crystal  symmetry  functional  result  expt.
monoclinic AgHg2InSe4  Cm  r2SCAN meta-GGA  ρ 6.777 g/cm^3; average nearest-neighbor distance 2.609 Å; length of lattice vector a 15.89 Å; unit-cell edge length b 4.325 Å; c-axis length 7.508 Å; conventional unit cell angle β 116.8 degrees  -
monoclinic Ag2HfBr2Cl4  C2/m  HSE06+D3  ρ 4.641 g/cm^3; average nearest-neighbor distance 2.562 Å; length of lattice vector a 6.996 Å; unit-cell edge length b 11.57 Å; c-axis length 6.156 Å; conventional unit cell angle β 92.31 degrees  -
tetragonal Sr3LaFe4C4  I4mm  DFT (PBEsol)  ρ 5.376 g/cm^3; average nearest-neighbor distance 2.262 Å; length of lattice vector a 4.912 Å; c-axis length 17.24 Å; ⟨d⟩ from the Sr site to its 13 NNs 3.194 Å  -
orthorhombic Zr2CuB2  Cmmm  r2SCAN meta-GGA  ρ 6.731 g/cm^3; average nearest-neighbor distance 2.221 Å; length of lattice vector a 3.162 Å; unit-cell edge length b 11.89 Å; c-axis length 3.513 Å; ⟨d⟩ from the Zr site to its 6 NNs 2.527 Å  -
monoclinic RbLiMg3O4  Cm  HSE06 hybrid DFT  ρ 3.337 g/cm^3; average nearest-neighbor distance 2.059 Å; length of lattice vector a 11.42 Å; unit-cell edge length b 3.439 Å; c-axis length 8.031 Å; conventional unit cell angle β 133.6 degrees  -
tetragonal Cs2NaSbSe4  I-42m  r2SCAN meta-GGA  ρ 4.199 g/cm^3; average nearest-neighbor distance 2.843 Å; length of lattice vector a 8.729 Å; c-axis length 7.541 Å; ⟨d⟩ from the Sb site to its 4 NNs 2.503 Å  -
cubic Ga4SbAs3  P-43m  r2SCAN meta-GGA  ρ 5.358 g/cm^3; average nearest-neighbor distance 2.493 Å; length of lattice vector a 5.787 Å; ⟨d⟩ from the Sb site to its 4 NNs 2.590 Å  -
trigonal HgCdTe2  P3m1  rVV10  ρ 7.313 g/cm^3; average nearest-neighbor distance 2.977 Å; length of lattice vector a 4.371 Å; c-axis length 15.59 Å; ⟨d⟩ from the Hg site to its 3 NNs 3.069 Å  -
tetragonal LaRhGe3  I4mm  r2SCAN meta-GGA  ρ 7.690 g/cm^3; average nearest-neighbor distance 2.591 Å; length of lattice vector a 4.440 Å; c-axis length 10.07 Å; mean distance between the Ge site and its first-shell neighbors 2.621 Å  a = 4.42, c = 10.046 Å (300 K, neutron powder diffraction)
orthorhombic Na4Mg2Zn2SbAs3  Fmm2  HSE06 hybrid DFT  ρ 3.716 g/cm^3; average nearest-neighbor distance 2.780 Å; length of lattice vector a 9.153 Å; unit-cell edge length b 9.273 Å; c-axis length 13.01 Å; mean nearest-neighbour (NN) distance of arsenic for a coordination number of 8 2.796 Å  -
monoclinic Ba2ZnO2Br2  C2/m  HSE06 hybrid DFT  ρ 4.986 g/cm^3; average nearest-neighbor distance 2.456 Å; length of lattice vector a 11.84 Å; unit-cell edge length b 4.253 Å; c-axis length 8.243 Å; conventional unit cell angle β 121.4 degrees  -
hexagonal MnGe (manganese monogermanide)  P6/mmm  r2SCAN meta-GGA  ρ 6.964 g/cm^3; average nearest-neighbor distance 2.520 Å; length of lattice vector a 5.073 Å; c-axis length 4.095 Å; ⟨d⟩ from the Ge site to its 6 NNs 2.524 Å  -